Calculated properties

Formula; Symmetry; Case; Functional; Remark; Result; experimental value
AlB2-type zirconium diboride; -; -; HISS; -; volume per atom 10 A^3/atom; volume = 10.18 Å³/atom (diffraction)
tetragonal Ti2Si3C5; I-4m2; -; r²SCAN; -; E_form -0.3 eV/atom; -
Ti2W; I4/mmm; +3% biaxial strain in the (001) plane, other dimensions held; HISS; without LO-TO splitting; highest phonon wavenumber at q = 0 (without LO–TO splitting) 312 cm⁻¹; -
hexagonal ScCuSi; P63/mmc; (0001) biaxial strain, ε = -0.8%; HSE; -; lowest zone-center optical phonon frequency (negative if imaginary) -152.8 cm⁻¹; -
rhombohedral Pb3SnSe4; R-3m; -3% equibiaxial strain in (0001), other strain components zero; GGA-PBEsol; -; lowest zone-center optical phonon frequency (negative if imaginary) 45.54 cm⁻¹; -
tetragonal YTiS; P4/nmm; -; DFT-LDA; doubtful: it includes the strain energy of another functional's geometry; E_form -1.3 eV/atom; -
CsTiO6I; P312; -; HLE17; doubtful; hole conductivity effective mass (directional harmonic mean) 4.103 mₑ; -
trigonal HfMn2Pt9; P-3m1; -; HSE; doubtful; E_form -0.8 eV/atom; -
tetragonal CoRh2Zn; P4/mmm; -; SCAN+rVV10; doubtful: it includes the strain energy of another functional's geometry; E_form -0.2 eV/atom; -
tetragonal Ni2PdSi2; P4/mbm; -; r²SCAN; -; ρ(300 K) 19 μΩ·cm; -
Zr2SSe2Te; Pm; -; HSE12; -; calculated bandgap energy 0.5 eV; -
tetragonal BaPt2In2; I4/mmm; P = 3 GPa; GGA-PBEsol; -; volume per atom 23 A^3/atom; -
orthorhombic CaZn3S2Se2; Amm2; -; r²SCAN; -; "density 4.189 g/cm3; average distance from each atom to its closest neighbor 2.403 Å; cell parameter a 3.957 Å; unit-cell parameter b 9.055 Å; length of lattice vector c 10.14 Å; average distance from the Ca site to its 4 nearest neighbors 2.753 Å"; -
monoclinic NaAlS2; C2; -; HSE; -; calculated lowest direct band-gap energy E_dir 4.453 eV; -
monoclinic La2Ag2O5; C2/m; (100) biaxial strain, ε = -1.5%; GGA-PBEsol; without LO-TO splitting; highest phonon wavenumber at q = 0 (without LO–TO splitting) 565 cm⁻¹; -
rhombohedral bismuth; R-3m; (11-20) biaxial strain, ε = -0.8%; PET-OMat-S (machine-learned potential); without LO-TO splitting; highest phonon wavenumber at q = 0 (without LO–TO splitting) 100 cm⁻¹; unstrained Bi (rhombohedral (A7), R-3m): highest zone-centre phonon = 98 cm⁻¹ (Raman)